Computed values

PBE gives SnGe3S4 in Cmmm a volume per atom of 21.2 Å³ per atom.
PBE+D3(BJ) predicts that TaWS$_2$Se$_2$ in No. 156 (-3% biaxial strain in the (0001) plane) has a volume per atom of 18.3 Å³ per atom.
PBEsol gives CuCr$_2$O$_4$ in No. 227 a volume per atom of 10.0 Å³ per atom. In the lab, CuCr2O4 (I41/amd) shows a volume of 10.10 Å³/atom (293 K, diffraction).
PET-MAD-S 1.6 (machine-learned potential) predicts that CsAgF2 in R-3m has a volume per atom of 19.6 Å³ per atom.